Simulation summary

compound, space group, system, expt., theory, remark, result
GaAlPSb, Pmm2, +1% biaxial strain in the (010) plane, -, DFT (r2SCAN), -, lattice constant a 4.081 Å; lattice constant b 4.145 Å; lattice constant c 5.878 Å; density 4.165 g/cm³; mean distance to the nearest neighbour 2.477 Å; shortest distance from Al to its first shell of neighbours 2.423 Å
Cu4InAu3Sn4, "I-42m, No. 121", -, -, DFT (LDA), doubtful: it includes the strain energy of another functional's geometry, energy of mixing from CuInSn and CuAuSn in the P42/mmc structure -10.62 meV/atom
GaAlNSb, Cc, -, -, TM, -, volume 17.7 Å³/atom
BaMg2AgGe, "I4mm, No. 107", -, -, hybrid DFT (HSE06), -, density of states within about 0.2 eV of the Fermi level 0.376 states/eV per atom
Rb2NaInICl3, "Pm, No. 6", -, -, DFT-PBEsol, doubtful, hole mass (harmonic mean over directions) 2.065 m_e
LaNi3Ag2, "Cmmm, No. 65", -, -, DFT (LDA), -, density of states within about 0.2 eV of the Fermi level 0.636 states/eV per atom
NbAl3, P4/mmm, -, -, r²SCAN+rVV10, -, density of states within about 0.2 eV of the Fermi level 0.419 states/eV per atom; mean Fermi velocity 5.960 10⁵ m/s
NiTa, P4/nmm, -, -, DFT (LDA), -, volume 13.8 Å³/atom
Ti4PdPt3Ge4, "P-43m, No. 215", -, -, rev-vdW-DF2, -, volume 17.8 Å³/atom
TiNbZn2, "P4/mmm, No. 123", -, -, WC, -, calculated band gap 0.00 eV
Ti3P, "Pm-3n, No. 223", -, -, r²SCAN+SOC, -, density of states within about 0.2 eV of the Fermi level 1.338 states/eV per atom
La2ZnO2, I4/mmm, -, -, SevenNet-l3i5 (machine-learned potential), -, lowest optical phonon at the zone centre (negative if imaginary) -48.11 cm⁻¹
B33 NiTi, Cmcm, -1% biaxial strain in the (001) plane, -, DFT-PBEsol, -, "density of states within about 0.2 eV of the Fermi level 0.699 states/eV per atom; mean Fermi velocity 2.096 10⁵ m/s; energy relative to the unstrained cell 1.632 meV/atom; mean in-plane stress, positive in tension -2.033 GPa"
Ca2Ir2GaSi, P4mm, -, -, DFT (r2SCAN), -, volume 20.4 Å³/atom
SrMg3La2, P4/mmm, -, -, optPBE-vdW, -, formation energy -0.10 eV/atom
MgTaIr2, "Pmmm, No. 47", -, -, vdW-DF-C09, -, volume 15.4 Å³/atom
anti-rutile Ti2N, -, +1.5% [110] uniaxial strain, unstrained Ti2N (P42/mnm): volume = 12.37 Å³/atom (diffraction), hybrid DFT (HSE06), -, volume 12.2 Å³/atom
SrPdAs, "P63/mmc, No. 194", at the lattice parameters of SrPdP, -, DFT (r2SCAN), without LO-TO splitting, highest zone-center phonon frequency 277 cm-1
LiAg2SO4F, "P-42m, No. 111", -, -, DFT-PBEsol, -, volume 12.6 Å³/atom
MgAgSe2O6, "C2/m, No. 12", -, -, DFT (r2SCAN), -, formation energy -1.11 eV/atom
IrRh, "P-6m2, No. 187", -, -, DFT (r2SCAN), without LO-TO splitting, highest zone-center phonon frequency 225 cm-1
Sc2CO, "R-3m, No. 166", -, -, hybrid DFT (HSE06), -, calculated smallest direct gap 1.328 eV
hexagonal ZnTe, "P63mc, No. 186", "[1-100], [11-20] shear strain component = +3.38%", -, DFT (r2SCAN), -, energy relative to the unstrained cell 2.510 meV/atom; shear stress 0.834 GPa
MgSiPAs, "I212121, No. 24", -, -, hybrid DFT (HSE06), -, calculated smallest direct gap 1.888 eV